Calculated properties

r2SCAN+D3(BJ) gives bismuthinite (Bi$_2$S$_3$) in Pnma, no. 62 (+1.2% biaxial strain in the (001) plane) a cell volume per atom of 25.4 Å^3/atom. In the lab, unstrained Bi2S3 (Pnma) shows a volume of 25.35 Å³/atom (diffraction).

GFN1-xTB (tight binding) gives trigonal SnGe$_6$C in P3m1, no. 156 a cell volume per atom of 21.8 Å^3/atom.

DFT (PBE) gives InGaPBi in Cm a cell volume per atom of 29.9 Å^3/atom.

MACE-MPA-0+D3(BJ) (machine-learned potential) predicts that monoclinic SnGe$_3$Si$_2$N$_8$ in Pm, no. 6 has a cell volume per atom of 12.3 Å^3/atom.

Tersoff (force field) gives α-quartz SiO$_2$ in P3$_2$21, no. 154 (+2% biaxial strain in the (0001) plane) a cell volume per atom of 14.0 Å^3/atom. As measured, unstrained SiO2 (P3221) has a volume of 12.56 Å³/atom (diffraction).

PBE+U gives LiMnSbO4 in P4322 a cell volume per atom of 12.2 Å^3/atom.

AM05 gives CsCl-type AlCo a cell volume per atom of 11.3 Å^3/atom.

DFT (r2SCAN) gives B2 NiMn in Pm-3m a cell volume per atom of 12.4 Å^3/atom. When it is measured, the volume is 13.23 Å³/atom (diffraction).

DFT (PBEsol) predicts that SnC in P63mc has a cell volume per atom of 15.9 Å^3/atom.

PET-MAD-S 1.6 (machine-learned potential) gives SiC in Pm a cell volume per atom of 10.5 Å^3/atom. Experimentally, SiC (51-layer polytype, R3m) has a volume of 10.34 Å³/atom (diffraction).

DFT (PBE) predicts that spinel In$_2$CdO$_4$ has a cell volume per atom of 14.5 Å^3/atom. Measurements on In2CdO4 (Fd-3m) find a volume of 13.75 Å³/atom (diffraction).

DFT (r2SCAN) predicts that rhombohedral Al$_2$In$_3$P$_2$As$_3$ in R3m, no. 160 has a cell volume per atom of 25.1 Å^3/atom.